Computed values

Crystal; Symmetry; Case; Theory; Remark; Result; observed
fcc elemental antimony; Fm-3m; -; MACE-MPA-0 (machine-learned potential); -; mean atomic volume 27.1 Å³ per atom; volume 24.49 Å³/atom (diffraction)
GeSi2N4; Cc; -; PBEsol; -; "shortest bond length from N to its first coordination sphere 1.722 Å; distance from nitrogen to the furthest atom in its first coordination sphere 1.846 Å"; -
VNiSi; F-43m; +1.5% biaxial strain in the (111) plane; LDA; -; total magnetic moment per atom 0.30 μ_B/atom; -
PdAu2In; P3m1; at 8 GPa; LDA; -; "electronic density of states near the Fermi level (within about 0.2 eV) 0.362 states/eV per atom; average v_F 7.563 10⁵ m/s"; -
As2O5; Fdd2; -; HSE06@PBE; -; theoretical band gap 4.03 eV; -
Hf2N2O; Cmc21; -; PBEsol; -; θ_D^el 221.3 K; -
ordered Mg0.5Zn0.5F2; P-421m; -; PET-OMat-S (machine-learned potential); -; mean atomic volume 11.8 Å³ per atom; -
Ti8CN3; P2/m; -; GFN1-xTB (tight binding); doubtful: it relaxed to a cell whose proportions differ from the given one's by over 8%; mean atomic volume 12.3 Å³ per atom; -